DFT results

Task: estimate the PBE0@PBE result for YAlTaNbO8 (P2) (-1% uniaxial strain along [010]).
Answer: calculated Eg 6.03 eV

Q: What does RPBE+SOC give for Pt3Al (Pm-3m)?
A: The calculated Eg is 0.00 eV.

Task: estimate the GW (G₀W₀@PBE) result for Pb2ZrSnSe6 (Cm).
Answer: calculated Eg 1.37 eV

Q: What does r²SCAN give for Au7Ag3Sn2Bi3 (P3m1)?
A: The calculated Eg is 0.00 eV.

Q: What does B3LYP give for CuCNSe (R3m)?
A: The calculated Eg is 3.42 eV.

Task: estimate the r2SCAN+rVV10 result for Ti3Se2Te4 (P3m1) (+4.5% uniaxial strain along [11-20]).
Answer: calculated Eg 0.00 eV

Q: What does PBE give for CdPtBr6 (R-3m)?
A: The calculated Eg is 0.90 eV.

Q: What does PBEsol give for Li2InSn (Fm-3m) (at 8 GPa)?
A: The calculated Eg is 0.00 eV.

Task: estimate the PBE+U result for V2MnCoAs2 (R3m).
Answer: calculated Eg 0.62 eV

Q: What does PBE0 give for YYbAl2O6 (P-3m1) (+2.4% shear strain between [1-100] and [0001]) (remark: 4f levels left out)?
A: The calculated Eg is 6.14 eV.

Experimentally, GaN (F-43m) has a band gap of 3.3 eV (cubic).
Q: What does GW (G₀W₀@PBE) give for beta-GaN?
A: The calculated Eg is 2.46 eV.

Task: estimate the PBE0 result for ordered Sc0.5Ga0.5N (R-3m).
Answer: calculated Eg 3.38 eV

Q: What does HSE03 give for a sheet of ZrSnS2Se2 (-2% uniaxial strain along a shortest lattice vector)?
A: The calculated Eg is 0.27 eV.

Experimentally, Se0.5Te0.5 (alloy, P3121) has an optical gap of 0.75 eV (approximate, nominal composition, optical absorption).
Q: What does HSEsol give for TeSe (C2) (C2 order with 100% unlike pairs)?
A: The calculated Eg is 0.51 eV.

Q: What does PBEsol give for AgLi5AlSn (R3m)?
A: The calculated Eg is 0.00 eV.

Task: estimate the PBE result for wurtzite SnC (+1.5% biaxial strain in the (0001) plane, other dimensions held).
Answer: calculated Eg 0.66 eV

Task: estimate the PBEsol result for AuAlTe2 (P3m1) (-3.6% biaxial strain in the (0001) plane, other dimensions held).
Answer: calculated Eg 0.00 eV

In experiments on unstrained WSe2 (2H, P63/mmc), the band gap is 1.2 eV.
Task: estimate the GW (G₀W₀@PBE) result for 2H-WSe2 (P63/mmc) (-0.8% uniaxial strain along [1-100]).
Answer: calculated Eg 1.22 eV

Q: What does PBE give for ordered HfSnS3.5Se0.5 (Cm) (+3% uniaxial strain along [001]) (remark: doubtful: the gap is so narrow that the bands may be crossed or inverted)?
A: The calculated Eg is 0.07 eV.

Task: estimate the HSE06@PBE result for Ga2AlPAs2 (Cm) (-1% biaxial strain in the (001) plane).
Answer: calculated Eg 1.98 eV

Q: What does HSE06@PBE give for SnSi2 (I-4m2) (-2.25% biaxial strain in the (001) plane, other dimensions held)?
A: The calculated Eg is 0.75 eV.

Q: What does B3LYP give for TiSi7C8 (P3m1)?
A: The calculated Eg is 2.25 eV.

In experiments on unstrained SiO2 (phase not stated), the band gap is 9.0 eV (indirect).
Q: What does LDA give for orthorhombic tridymite (SiO2) (C2221) (+1.2% uniaxial strain along [100])?
A: The calculated Eg is 5.80 eV.

Q: What does GLLB-SC give for nitratine (NaNO3) (R-3c)?
A: The calculated Eg is 5.69 eV.